In experiments on CuInS2 (I-42d), the volume is 21.04 Å³/atom (diffraction). At the DFT-HSE06 level, CuAu-ordered CuInS2 (P-4m2) shows a volume of 21.5 Å³/atom.
At the DFT-PBEsol level, NiHfSi$_3$ (Cmmm) (remark: without LO-TO splitting) shows a highest zone-center phonon of 524 cm-1.
At the PET-OMat-S (machine-learned potential) level, RhAgSi$_2$ (P2$_1$/m) (remark: without LO-TO splitting) shows a highest zone-center phonon of 420 cm-1.
According to DFT-r2SCAN, Zn$_5$MgSeTe$_5$ (P3m1) has an electron effective mass of 0.13 m_e.
According to rev-vdW-DF2, As$_2$SO$_2$ (C2) (+4.5% (001) biaxial strain) has an electron effective mass of 0.85 m_e.
According to MACE-MPA-0 (machine-learned potential), Pd$_2$Rh$_4$Sc$_2$B (I4/mmm) has an elastic constant C44 of 67.22 GPa, a Poisson's ratio (Hill average) of 0.332, a longitudinal speed of sound in a polycrystal of 5.358 km/s, a transverse speed of sound in a polycrystal of 2.687 km/s and an elastic Debye temperature of 366.1 K.
At the rev-vdW-DF2 level, MoVPt2Se8 (P2) shows a volume of 21.0 Å³/atom.
According to BEEF-vdW, Ga$_2$PbPt$_2$ (P6$_3$/mmc) has a volume of 20.8 Å³/atom.
According to DFT-r2SCAN, B5N3As2 (Cm) has a shortest distance from As to its first shell of neighbours of 1.960 Å and a longest distance from As to its first shell of neighbours of 2.061 Å.
Experiment gives unstrained GaNi2Ti (Fm-3m) a volume of 12.71 Å³/atom (diffraction). At the PET-OMat-S (machine-learned potential) level, GaNi$_2$Ti (P4/mmm) (+1.6% (001) biaxial strain) shows a volume of 13.2 Å³/atom.
As measured, AlRu (Pm-3m) has a volume of 13.39 Å³/atom (diffraction). According to HISS+SOC, B2 AlRu (Pm$\bar{3}$m) has a volume of 13.0 Å³/atom.
At the DFT-HSE06 level, Sn2S (P63/mmc) shows a formation energy of -0.03 eV/atom.
At the rev-vdW-DF2 level, MoVPtTe$_6$ (Cm) shows a density of states within about 0.2 eV of the Fermi level of 0.356 states/eV per atom.
At the DFT-r2SCAN level, In2BiS4 (Imma) shows a formation energy of -0.54 eV/atom.
According to DFT-r2SCAN, Ir$_2$ZrSi (Cmcm) has a volume of 15.6 Å³/atom.
According to DFT-r2SCAN, Al$_8$Cu$_4$U (I4/mmm) (remark: doubtful: the cell isn't fully relaxed) has a magnetic moment of 0.24 μB/atom.
At the r2SCAN+rVV10 level, C$_4$H$_3$OsO$_4$P (Cc) shows a calculated smallest direct gap of 3.379 eV.
At the DFT-r2SCAN level, HfVMo2N4 (P3m1) (-0.5% biaxial strain in the (0001) plane) shows a volume of 10.0 Å³/atom.
At the PBEsol+DMFT level, Sn$_2$VSe$_6$ (C2/m) (under uniaxial strain of +1% in the [010] direction) shows a calculated band gap of 0.00 eV.
According to DFT-PBEsol, Sn$_2$Y (P6/mmm) has a volume of 25.9 Å³/atom.
At the DFT-r2SCAN level, Sn$_2$Ni$_2$NbY (R3m) shows a volume of 19.5 Å³/atom.
At the PET-OMat-S (machine-learned potential) level, V2MoNi (P4/mmm) shows a bulk modulus of 197 GPa.
At the DFT-r2SCAN level, ZrTiMo2Si2 (Pmn21) shows an elastic Debye temperature of 524.6 K.
According to TASK, CoFe$_3$Hf$_4$ (P4/mmm) has a magnetic moment of 0.44 μB/atom.